## Li₃BiO₄ (space group No. 217)
HSE06 hybrid DFT results
mean atomic volume: 10.2 Å3/atom

## ordered Hf₁.₅Zr₀.₅InC (space group No. 187)
PET-OMat-S (machine-learned potential) results
mean atomic volume: 18.0 Å3/atom

## C₃₂H₃₀O₈S₂ (space group No. 2), under 2 GPa pressure
rVV10 results
mean atomic volume: 8.6 Å3/atom
lab value: C32H30O8S2 (P-1) at ambient pressure: volume = 9.78 Å³/atom (100 K, diffraction)

## GaBSbAs (space group No. 25)
DFT (PBEsol) results
mean atomic volume: 20.3 Å3/atom

## ZnGaAlSe₂TeS (space group No. 1)
PET-OMAD-S+D3(BJ) (machine-learned potential) results
mean atomic volume: 23.3 Å3/atom

## Al₆Si₅ (space group No. 167)
PET-OMat-S (machine-learned potential) results
mean atomic volume: 19.4 Å3/atom

## Ti₃MoRu₂ (space group No. 123)
DFT-LDA results
mean atomic volume: 14.1 Å3/atom

## TiIr₂ (space group No. 65)
HSE06 hybrid DFT results
mean atomic volume: 14.3 Å3/atom

## CTl₄Cl₆O (space group No. 160)
rev-vdW-DF2 results
mean atomic volume: 28.4 Å3/atom

## Ag₂LaYS₄ (space group No. 119)
PET-MAD-S 1.6 (machine-learned potential) results
mean atomic volume: 23.4 Å3/atom

## D8m W₅Si₃, +0.8% biaxial strain parallel to (110)
DFT (PBEsol) results
mean atomic volume: 14.3 Å3/atom

## Nb₅Sb (space group No. 65)
HSE06 hybrid DFT results
mean atomic volume: 18.3 Å3/atom